Task: estimate the AM05 result for Bi2MnTe4 in R-3m, rhombohedral (remark: without LO-TO splitting).
Answer: maximum zone-center phonon frequency (no LO-TO splitting) 149 cm⁻¹

Task: estimate the LAK result for scheelite-type BaMoO4 in I4_1/a, tetragonal (remark: without LO-TO splitting).
Answer: maximum zone-center phonon frequency (no LO-TO splitting) 899 cm⁻¹
Measurements on it find a highest zone-centre phonon of 892 cm⁻¹ (spontaneous Raman).

Q: What does PBEsol give for Cs3Sb2I9 in P-3m1, trigonal?
A: The calculated band gap is 1.3 eV.
In experiments on it, the band gap is 1.95 eV (layered polymorph, powder, UV-vis reflectance).

Task: estimate the PBE0 result for CaZn2N2 in P-3m1.
Answer: calculated band gap 2.5 eV
Measurements on it find a band gap of 1.8 eV (trigonal P-3m1, powder, 300 K, diffuse reflectance).

Task: estimate the PBE0 result for chalcopyrite CdSnP2.
Answer: Debye temperature T_D 297 K
When it is measured, the Debye temperature is 264 K (chalcopyrite).

Q: What does r2SCAN give for RbBa2P5O15 in Pc?
A: The lattice parameter along the a axis is 8.716 Å, the unit-cell parameter b is 7.334 Å, the cell parameter along the c axis is 13.935 Å and the β is 128.48 degrees.

Q: What does B3LYP give for wurtzite AlN in P63mc?
A: The volume per atom is 11 Å³ per atom.
In experiments on AlN (P63mc), the volume is 10.43 Å³/atom (diffraction).

Q: What does HSE06 give for NdGaO3 in Pnma?
A: The highest Γ-point phonon frequency including LO-TO splitting is 697 cm⁻¹.

Q: What does HSE06 give for cubic NiO?
A: The formation energy from the elements is -1.5 eV atom⁻¹.
In the lab, it shows a formation enthalpy of -239.7 kJ/mol (298 K, Kubaschewski thermochemical tables).

Q: What does SCAN give for Nb2SnC MAX phase?
A: The formation energy from the elements is -0.5 eV atom⁻¹.

Q: What does PBE+D3 give for hexagonal InGaO3?
A: The lattice parameter along the a axis is 3.346 Å and the cell parameter along the c axis is 12.139 Å.
In the lab, InGaO3 (P63/mmc) shows a = 3.31, c = 12.039 Å (database record of J. Inorg. Nucl. Chem. 30).

Task: estimate the r²SCAN-L result for Au2HfAl in Fm-3m, cubic.
Answer: lattice parameter along the a axis 6.602 Å
When it is measured, a = 6.55 Å (Cu2AlMn type, from two-phase alloy of this nominal composition, X-ray powder diffraction).